Simulation summary

Formula  Symmetry  Case  Functional  Remark  Result  expt.
Ga$_2$InSe$_2$Te  P3m1  under biaxial strain of -2% in the (0001) plane  evGW@r2SCAN  -  calculated smallest valence-to-conduction band gap at the same k-point 1.777 eV  -
AgCo$_4$Nb$_2$W  Pmmm  uniaxial strain ε = +1.5% along [100]  DFT (r2SCAN)  -  lattice parameter a 3.784 angstrom; b-axis lattice constant 3.802 angstrom; c lattice constant 7.472 angstrom; density ρ 11.02 g/cc; ⟨d$_{NN}$⟩ 2.580 angstrom; minimum first-shell coordination distance d$_{min}$ of Co 2.525 angstrom  -
Cd$_2$Hg$_2$SeTe$_3$  Fmm2  -  Stillinger-Weber (force field)  without LO-TO splitting  highest-frequency Γ mode without LO–TO splitting 224 cm-1  -
CsPZn  P$\bar{6}$m2  -  r2SCAN+D3(BJ)  doubtful  m$_e$* 0.37 m0  -
RbK2Cu3Bi2  R-3m  -  DFT (PBEsol)  -  bulk modulus 20 GPa  -
CH3Cl  Cmc21  at 4.5 GPa  r2SCAN0  -  calculated bandgap 8.27 eV  -
O$_2$Ru  P4$_2$/mnm  under biaxial strain of -1% in the (001) plane  DFT (r2SCAN)  -  volume 10.3 Å^3/atom  unstrained O2Ru (P42/mnm): volume 10.45 Å³/atom (diffraction)
Mg2SnSiN4  I-4  -1.5% biaxial strain in the (001) plane  vdW-DF2  -  volume 12.7 Å^3/atom  -
HfNi$_3$P$_4$PdTi$_2$  Pm  under biaxial strain of +1% in the (001) plane  PET-MAD-S 1.6 (machine-learned potential)  -  volume 14.3 Å^3/atom  -
MnCo2Pb  Fm-3m  +0.75% uniaxial strain along [001]  DFT (PBEsol)  -  volume 13.5 Å^3/atom  -
CuTa  P4/mmm  -  r2SCAN+SOC  -  calculated bandgap 0.00 eV  -
CaMgCo4  F-43m  -  r2SCAN-L  -  ΔE$_f$ 0.02 eV atom⁻¹  -